Ga2Al4P3As3 [P3m1] by GGA-PBEsol => elastic constant C33 164.4 GPa, elastic constant C44 34.24 GPa, Poisson's ratio (Hill average) 0.269, Vickers hardness (empirical estimate) 6.438 GPa, longitudinal speed of sound in a polycrystal 6.096 km/s, transverse speed of sound in a polycrystal 3.429 km/s
AuNa$_{3}$Te$_{2}$ [I4$_{1}$32] by r²SCAN => volume 30.3 Å³ per atom
K$_{6}$OSe$_{2}$ [P-3m1] by HSE06+BSE => median energy of the optical transitions 5.000 eV
As$_{2}$CrMo [Pmc2$_{1}$] by r²SCAN => density of states within about 0.2 eV of the Fermi level 0.719 states/eV per atom
CsOS$_{2}$V$_{2}$ [P4/mmm] by LDA => magnetic moment 0.00 μB per atom
Hf2PdSi2 [C2/m] by r²SCAN => density of states within about 0.2 eV of the Fermi level 0.371 states/eV per atom
Sr4CrFeO6 [C2/m], +1.6% uniaxial strain along [001] by r²SCAN => lattice constant a 5.252 Å, lattice constant b 12.92 Å, lattice constant c 5.348 Å, density 5.097 g/cm³, mean distance to the nearest neighbour 2.163 Å, shortest distance from Sr to its first shell of neighbours 2.501 Å
AsO$_{6}$ScTi$_{2}$ [R3] by HSE => magnetic moment 0.20 μB per atom
rhombohedral Cr2Se3 [R-3], -1% biaxial strain in the (0001) plane by GGA-PBEsol => density of states within about 0.2 eV of the Fermi level 0.232 states/eV per atom, spin polarisation near the Fermi level 83.38 %, largest spin moment on one atom 2.820 μB, energy relative to the unstrained cell 1.777 meV/atom, mean in-plane stress, positive in tension -1.240 GPa; vs lab value: unstrained Cr2Se3 (R-3): ordered moment 2.6 μB (for Cr, 6.5 K, quoted from the magnetic structure study of Adachi et al.)
C$_{18}$H$_{10}$Cl$_{2}$ [P-1] by r2SCAN+D3(BJ) (remark: doubtful) => electron effective mass 4.42 electron masses
F$_{2}$OSb$_{2}$Sr$_{2}$Ti$_{2}$ [I4/mmm], ε$_{biax}$ = +2.25% in the (001) plane, all other strains zero by r²SCAN => mean distance to the nearest neighbour 2.458 Å, shortest distance from Sr to its first shell of neighbours 2.511 Å, longest distance from Sr to its first shell of neighbours 2.511 Å
Pd2Ni13 [P-1] by r²SCAN => density 9.651 g/cm³, mean distance to the nearest neighbour 2.444 Å, lattice constant a 5.591 Å, lattice constant b 5.632 Å, lattice constant c 6.150 Å, mean distance from the Ni site to its 12 nearest neighbours 2.506 Å
AuCu$_{3}$InNi [P3m1] by HSEsol => volume 13.6 Å³ per atom
AsCu$_{3}$Te$_{4}$ [Pmn2$_{1}$] by r²SCAN => volume 26.4 Å³ per atom
Ag$_{2}$PdSn [P3m1] by LAK (remark: doubtful: it includes the strain energy of another functional's geometry) => formation energy 0.06 eV per atom
PbRb$_{2}$Te$_{2}$ [Ibam] by r²SCAN => calculated band gap 1.75 eV
MoN$_{4}$V$_{2}$Zr [P-6m2] by MACE-MPA-0 (machine-learned potential) => lowest optical phonon at the zone centre (negative if imaginary) 115.4 cm⁻¹
LaCoZn [P-62m] by r²SCAN => volume 19.0 Å³ per atom
Ag$_{2}$Al$_{5}$Ti [I4/mmm] by r²SCAN => bulk modulus 108 GPa
PdSb$_{3}$Ti$_{2}$ [P-4m2] by LDA => density of states within about 0.2 eV of the Fermi level 0.766 states/eV per atom
C$_{7}$GeSi$_{6}$Sn$_{2}$ [R3m] by GGA-PBEsol => volume 12.7 Å³ per atom
BaTe$_{3}$Ti [P3m1] by GGA-PBEsol => volume 32.4 Å³ per atom
Cs2MnF2Cl4 [I4/mmm] by WC => formation energy -1.90 eV per atom
AgAlCuPt [Pmmm], ε$_{biax}$ = +1.6% in the (001) plane, all other strains zero by r²SCAN => density of states within about 0.2 eV of the Fermi level 0.348 states/eV per atom, mean Fermi velocity 7.715 10⁵ m/s, energy relative to the unstrained cell 8.201 meV/atom, mean in-plane stress, positive in tension 5.619 GPa
BaCu2O2 [I41/amd] by r²SCAN => hole mass (harmonic mean over directions) 0.960 m_e
Al$_{2}$CoCu$_{4}$ [I4mm] by MACE-MPA-0 (machine-learned potential) (remark: without LO-TO splitting) => highest zone-center phonon 270 cm⁻¹
lithium zinc arsenide [P6$_{3}$mc] by HSE => calculated smallest direct gap 1.406 eV; vs lab value: LiZnAs (F-43m): band gap 1.51 eV
Cl$_{6}$Cs$_{2}$InLi [Fm-3m] by r²SCAN (remark: doubtful) => hole mass (harmonic mean over directions) 1.450 m_e
Nb2SnReSe8 [Cm], +2.25% uniaxial strain along [010], other dimensions held by r2SCAN+rVV10 => mean distance to the nearest neighbour 2.584 Å, shortest distance from Se to its first shell of neighbours 2.503 Å, longest distance from Se to its first shell of neighbours 2.747 Å
La2NiGa10 [I4/mmm], +1% biaxial strain in the (100) plane by GGA-PBEsol => volume 18.6 Å³ per atom
Ba$_{2}$MnMoO$_{6}$ [P4/mmm] by r²SCAN => density of states within about 0.2 eV of the Fermi level 0.223 states/eV per atom, largest spin moment on one atom 3.682 μB; vs lab value: Ba2MnMoO6 (cubic rock-salt-ordered double perovskite, Fm-3m): ordered moment 4.04 μB (powder, for Mn, neutron diffraction)
Ca4P2ClI [R-3m] by PET-OMat-S+D3(BJ) (machine-learned potential) => shear modulus (Hill average) 25.58 GPa, Young's modulus (Hill average) 62.96 GPa, elastic constant C11 81.18 GPa, elastic constant C12 24.21 GPa, elastic constant C13 20.44 GPa, elastic constant C33 61.51 GPa